Computed values

| compound | symmetry | method | remark | result | expt. |
|---|---|---|---|---|---|
| CaN | C2/m, monoclinic | HSE06 | - | clamped-ion dielectric permittivity ε(∞) 6.02; refr. index 2.45; birefringence 0.370; sub-bandgap reflectance 0.177; electronic polarizability 5.24 Å³ per formula unit | - |
| BaNpO4(OH)·H2O | P-1 | HSE06 | - | clamped-ion dielectric permittivity ε(∞) 3.08; refr. index 1.76; birefringence 0.115; sub-bandgap reflectance 0.075; electronic polarizability 14.1 Å³ per formula unit | - |
| Ba2SiO4 | P21/m | HSE06 | - | clamped-ion dielectric permittivity ε(∞) 2.94; refr. index 1.72; birefringence 0.023; sub-bandgap reflectance 0.069; electronic polarizability 11.7 Å³ per formula unit | Ba2SiO4 (Pnma): refractive index = 1.81 (at 589 nm, least principal value, immersion) |
| Ni(NO3)2 | Pa-3, cubic | r2SCAN+U and HSE06 | - | clamped-ion dielectric permittivity ε(∞) 2.79; ε_ion 1.98; refr. index 1.67; birefringence 0.000; sub-bandgap reflectance 0.063; electronic polarizability 9.06 Å³ per formula unit | - |
| CrCl2 | Pnnm, orthorhombic | r2SCAN+U and HSE06 | - | clamped-ion dielectric permittivity ε(∞) 3.28; ε_ion 3.23; refr. index 1.81; birefringence 0.128; sub-bandgap reflectance 0.083; electronic polarizability 7.27 Å³ per formula unit | - |
| Ba3Sc2F12 | P4/mbm, tetragonal | r²SCAN | - | clamped-ion dielectric permittivity ε(∞) 2.47; ε_ion 8.31; refr. index 1.57; birefringence 0.003; sub-bandgap reflectance 0.049; electronic polarizability 19.7 Å³ per formula unit | - |
| Ba2Nb6O15(TeO3)2 | C2/m, monoclinic | r²SCAN | has imaginary modes | clamped-ion dielectric permittivity ε(∞) 4.83; refr. index 2.20; birefringence 0.128; sub-bandgap reflectance 0.140; electronic polarizability 61.3 Å³ per formula unit; ω_LO,max 962 cm^-1 | - |
| BaGe4O9 | P321, trigonal | HSE06 | - | clamped-ion dielectric permittivity ε(∞) 3.12; refr. index 1.77; birefringence 0.019; sub-bandgap reflectance 0.077; electronic polarizability 18.4 Å³ per formula unit | refractive index = 1.797 (at 589 nm, in the basal plane, polarizing microscope) |